First-principles data

Crystal	Space group	System	Functional	Theoretical smallest direct gap [eV]	measured
InGa3Al2P6	P3m1	-	PBEsol	0.950	-
InGa5Te6	-	nanosheet	PBE0@PBE	2.727	-
inverse perovskite Ca3SnO	-	shear strain of +2.25% between the [001] and [110] directions	HSE06	0.234	-
trigonal ordered Ga0.625Al0.375Te	P3m1	-	PBE0@PBE	2.087	-
tetragonal rubidium tetrachloroplatinate (Rb2PtCl4)	P4/mmm	-	revPBE	1.940	-
trigonal In3PAs2	P3m1	-	mBJ	0.837	In3PAs2 (alloy, F-43m): band gap = 0.7 eV (0 K, transmission edge and photoluminescence)
SnBr2	-	sheet	HSE06	3.470	-
MgSiN2	R3m	+3% biaxial strain in the (0001) plane	GW (G0W0@PBE)	2.594	MgSiN2 (Pna21): smallest direct gap = 6.35 eV (film, optical transmittance)
In2GaTe3	-	sheet, on the lattice of In2GaSe3	HSE06@PBE	1.928	-
trigonal Ga2AlN3	P3m1	-	PBE	2.147	Ga2AlN3 (alloy, P63mc): band gap = 4.09 eV (film, photoluminescence peak)
trigonal ZrSiC2	P3m1	-	HSE06	1.916	-
Ga4P3F3	C2	-	HSE06@PBE	1.464	-
rhombohedral indium(III) oxide (In2O3)	R-3	-	HSE06@PBE	2.501	In2O3 (cubic, Ia-3): band gap = 2.8 eV (direct)
trigonal Ga3Sc2AlPN5	P3	-	PBEsol	2.281	-
polar orthorhombic hafnia	Pca21	-	HSE06@PBE	6.476	HfO2 (phase not stated): smallest direct gap = 5.9 eV
α-germanium telluride	-	biaxial ε∥ = -0.75%, (0001) plane	HSE06@PBE	0.749	-